Task: estimate the PET-OMAD-S (machine-learned potential) result for cubic Rh (rhodium) (space group Fm-3m, No. 225).
Answer: average volume per atom 13.5 Å³/atom
Measurements on Rh (Fm-3m) find a volume of 13.75 Å³/atom (diffraction).

Q: What does DFT (LDA) give for Be2CuAlTe4 (space group I-42m) (at 3 GPa)?
A: The average volume per atom is 22.9 Å³/atom.